{"compound": "In2Al3PAs4", "space_group": "Imm2", "method": "WC", "energy of formation [eV per atom]": -0.37}
{"compound": "Ce2PdIn8", "space_group": "P4/mmm", "system": "at 2 GPa", "method": "PET-OMat-S (machine-learned potential)", "volume [Å³ per atom]": 24.3}
{"compound": "AuBiS2", "space_group": "R-3m", "method": "PET-OMat-S (machine-learned potential)", "energy of formation [eV per atom]": -0.05}
{"compound": "ZrPt3TeSe7", "space_group": "P3m1, #156", "system": "-3% uniaxial strain parallel to [11-20]", "method": "r²SCAN+D3(BJ)", "calculated band gap [eV]": 0.00}
{"compound": "α-Fe", "method": "LDA", "density of states within about 0.2 eV of the Fermi level [states/eV per atom]": 0.988, "mean Fermi velocity [10⁵ m/s]": 4.263, "spin polarisation near the Fermi level [%]": 35.69, "largest spin moment on one atom [μB]": 1.999, "lab value": "ordered moment 2.22 μB (bcc, for Fe, polarised neutron diffraction)"}
{"compound": "Co4CrHf5", "space_group": "P4/mmm, #123", "method": "PET-OMat-S (machine-learned potential)", "elastic constant C44 [GPa]": 57.84, "Poisson's ratio (Hill average)": 0.315, "longitudinal speed of sound in a polycrystal [km/s]": 4.238, "transverse speed of sound in a polycrystal [km/s]": 2.204, "elastic Debye temperature [K]": 292.1}
{"compound": "Ga2In2N3As", "space_group": "P3m1, #156", "system": "+1.6% uniaxial deformation along [0001], cell otherwise fixed", "method": "GGA-PBEsol", "density of states within about 0.2 eV of the Fermi level [states/eV per atom]": 0.099, "energy relative to the unstrained cell [meV/atom]": 2.475, "uniaxial stress, positive in tension [GPa]": 3.245}
{"compound": "NiPt6Fe", "space_group": "P4/mmm, #123", "system": "ε_biax = +4.5% in the (001) plane, all other strains zero", "method": "r²SCAN", "calculated band gap [eV]": 0.00}
{"compound": "Al3Ni5", "space_group": "P3m1, #156", "system": "ferromagnetically ordered", "method": "optPBE-vdW", "energy of formation [eV per atom]": -0.15}
{"compound": "K2TeCl4I2", "space_group": "I4/m, #87", "method": "r²SCAN", "hole mass (harmonic mean over directions) [m_e]": 1.442, "shear modulus (Hill average) [GPa]": 5.02, "Young's modulus (Hill average) [GPa]": 12.95, "elastic constant C11 [GPa]": 15.32, "elastic constant C12 [GPa]": 3.76}
{"compound": "CuAu2CoGe2", "space_group": "Immm, #71", "method": "GGA-PBEsol", "volume [Å³ per atom]": 15.0}
{"compound": "Ba2SrTlO", "space_group": "P4/mmm", "method": "MACE-MPA-0 (machine-learned potential)", "shear modulus (Hill average) [GPa]": 20.37, "Young's modulus (Hill average) [GPa]": 51.14, "elastic constant C11 [GPa]": 52.47, "elastic constant C12 [GPa]": 21.42, "elastic constant C13 [GPa]": 26.69, "elastic constant C33 [GPa]": 61.18}
{"compound": "Mn4FeGe", "space_group": "Cmmm", "method": "MACE-MPA-0 (machine-learned potential)", "volume [Å³ per atom]": 11.4}
{"compound": "WNb2Hf2C5", "space_group": "R3m, #160", "system": "+0.8% equibiaxial strain in (0001)", "method": "r²SCAN+SOC", "calculated band gap [eV]": 0.00}
{"compound": "YbCl2", "space_group": "P-3m1, #164", "method": "DD-RSH-CAM", "remark": "4f levels left out", "calculated band gap [eV]": 8.12}
{"compound": "C3H5NTe2", "space_group": "P-1, #2", "method": "HSE06+D3(BJ)", "calculated smallest direct gap [eV]": 2.784, "shear modulus (Hill average) [GPa]": 4.73, "Young's modulus (Hill average) [GPa]": 12.32, "Poisson's ratio (Hill average)": 0.303}
{"compound": "BiSbSe3", "space_group": "C2/m, #12", "method": "LDA", "density of states within about 0.2 eV of the Fermi level [states/eV per atom]": 0.097, "shear modulus (Hill average) [GPa]": 19.97, "Young's modulus (Hill average) [GPa]": 52.07, "Poisson's ratio (Hill average)": 0.303, "longitudinal speed of sound in a polycrystal [km/s]": 3.178, "transverse speed of sound in a polycrystal [km/s]": 1.688}
{"compound": "TiSiC2", "space_group": "P-4m2, #115", "method": "PET-MAD-S 1.6 (machine-learned potential)", "remark": "without LO-TO splitting", "top optical phonon [cm⁻¹]": 747}
{"compound": "BiNb2N6", "space_group": "C2/m, #12", "method": "optB88-vdW", "density of states within about 0.2 eV of the Fermi level [states/eV per atom]": 0.907}
{"compound": "Ag2MgGeS2Se2", "space_group": "Fmm2", "method": "HSE", "volume [Å³ per atom]": 24.3}
{"compound": "Ni3CoRu6", "space_group": "P4mm, #99", "method": "SOGGA", "remark": "doubtful: it includes the strain energy of another functional's geometry", "energy of formation [eV per atom]": 0.17}
{"compound": "C12H12S4", "space_group": "P21/c, #14", "system": "P = 0.5 GPa", "method": "PET-MAD-S 1.6+D3(BJ) (machine-learned potential)", "volume [Å³ per atom]": 9.7, "lab value": "C12H12S4 (P21/c) at ambient pressure: volume 10.66 Å³/atom (296 K, diffraction)"}
{"compound": "V4AuAlB2", "space_group": "P-6m2", "method": "r²SCAN", "volume [Å³ per atom]": 12.6}
{"compound": "C14H4S12", "space_group": "P-1", "system": "+1.2% biaxial strain in the (010) plane", "method": "r²SCAN+D3(BJ)", "volume [Å³ per atom]": 15.4, "lab value": "unstrained C14H4S12 (P-1): volume 15.67 Å³/atom (292 K, diffraction)"}